Simulation summary

* C14 HfMn2: HSE06+D3 mean atomic volume 17 Å3/atom; vs experimental value: volume = 14.79 Å³/atom (diffraction)
* monoclinic BiO12Pb3V3 [Cc, No. 9]: r²SCAN+rVV10, corrected for spin-orbit coupling computed Eg 2.6 eV
* brownmillerite Co2O5Sr2 [Ima2, No. 46]: AM05 mean atomic volume 13 Å3/atom; vs experimental value: volume = 13.36 Å³/atom (diffraction)
* filled skutterudite CaFe4Sb12: AM05 net spin moment 0.1 μ_B/atom
* cubic chromium monosilicide [P2_13, No. 198]: PBE+D3 mean atomic volume 12 Å3/atom; vs experimental value: volume = 12.33 Å³/atom (diffraction)
* α-sodium iridate: HSE06+D3 (remark: without LO-TO splitting) highest optical phonon frequency at Γ 605 1/cm
* BaCoF4 [Cmc21]: B3LYP length of lattice vector a 4.211 angstrom, lattice parameter b 14.962 angstrom, c 5.973 angstrom; vs experimental value: a = 4.21, b = 14.628, c = 5.852 Å (diffraction, on the paper's own axes)
* delafossite palladium cobalt oxide [R-3m, No. 166]: revTPSS bulk modulus K 225 GPa; vs experimental value: bulk modulus = 224 GPa (3-layer polytype, powder, high-pressure XRD to 10 GPa)
* tetragonal Cu2O5S2Sc2Sr3 [I4/mmm, No. 139]: MS2 E_form -2.5 eV atom⁻¹
* tetragonal RhTi [P4/mmm, No. 123]: revPBE net spin moment 0.0 μ_B/atom
* monoclinic InKSe2 [C2/c, No. 15]: revPBE length of lattice vector a 11.898 angstrom, lattice parameter b 11.870 angstrom, c 16.342 angstrom, crystallographic angle β 100.37 deg
* cubic scandium trifluoride [Pm-3m, No. 221]: RPBE length of lattice vector a 4.106 angstrom; vs experimental value: a = 4.01 Å (cubic, A-site-vacant perovskite)
* C16 NiZr2: RPBE E_form -0.3 eV atom⁻¹; vs experimental value: formation enthalpy = -93.61 kJ/mol (298 K, direct synthesis calorimetry)
* ReB4 [P63/mmc]: hybrid DFT (HSE06) mean atomic volume 8 Å3/atom
* orthorhombic aluminium tungstate [Pbcn, No. 60]: revTPSS c33 132 GPa, c44 50.3 GPa, c66 35.1 GPa
* orthorhombic gadolinium orthoaluminate: revPBE+D3 static k value 20; vs experimental value: static permittivity = 19.5
* hexagonal terbium indate [P6_3cm, No. 185]: DFT (PBE) length of lattice vector a 6.373 angstrom, c 12.374 angstrom; vs experimental value: a = 6.309, c = 12.307 Å (273 K, diffraction)
* zinc-blende aluminium arsenide [F-43m, No. 216]: hybrid DFT (HSE06) length of lattice vector a 5.688 angstrom; vs experimental value: a = 5.62 Å (zincblende, 298 K)
* perovskite holmium orthocobaltite, r2SCAN+U relaxed structure: r²SCAN0 (remark: 4f levels left out) computed minimum vertical gap between the valence and conduction bands 4.54 eV
* Cs2MgGe3Se8 [P212121]: AM05 mean atomic volume 34 Å3/atom; vs experimental value: volume = 30.95 Å³/atom (293 K, diffraction)
* orthorhombic niobium subcarbide [Pnma, No. 62]: PBE0 length of lattice vector a 10.912 angstrom, lattice parameter b 3.067 angstrom, c 4.963 angstrom
* alpha-trimagnesium dibismuthide [P-3m1, No. 164]: HSEsol G_iso 16.8 GPa, polycrystalline Young's modulus E 44.5 GPa, polycrystalline Poisson's ratio ν 0.327, c11 71.2 GPa, c12 37.1 GPa, c13 22.8 GPa; vs experimental value: shear modulus = 13.4 GPa (resonant ultrasound spectroscopy), Young's modulus = 36 GPa (by resonant ultrasound spectroscopy)
* α-strontium metatantalate: PBE0 E_form -3.1 eV atom⁻¹
* hexagonal Hf5Sn3 [P6_3/mcm, No. 193]: PBE0 mean atomic volume 22 Å3/atom; vs experimental value: volume = 21.79 Å³/atom (diffraction)